Compound; Symmetry; Case; Method; Result; experimental value
tetragonal In4CuNi; P4/mmm, tetragonal; P = 3 GPa; r2SCAN; lowest optical phonon at the zone centre (negative if imaginary) 79.30 cm⁻¹; -
monoclinic HgCdZnSe2Te; Cm, monoclinic; -; HSE06; volume 29.0 Å³ per atom; -
orthorhombic Mg3Se2Te; Imm2, orthorhombic; -; PET-MAD-S 1.6 (machine-learned potential); energy of formation -1.33 eV per atom; -
ZnTe; -; ε_[111] = +0.8%, uniaxial; r2SCAN; volume 28.7 Å³ per atom; unstrained ZnTe (F-43m): volume 28.08 Å³/atom (diffraction)
TaFe2Al; Fm-3m; on the lattice of VFe2Al; HSE06; net moment 0.00 μB per atom; -
cubic InCuAgHf; F-43m, cubic; -; PET-MAD-S 1.6 (machine-learned potential); energy of formation -0.10 eV per atom; -
InSH; P-6m2; on the lattice of LaSH; PBEsol; "density of states within about 0.2 eV of the Fermi level 0.456 states/eV per atom; mean Fermi velocity 4.841 10⁵ m/s"; -
AgZn2GaS4; I-42m; -; LDA; calculated band gap 1.46 eV; -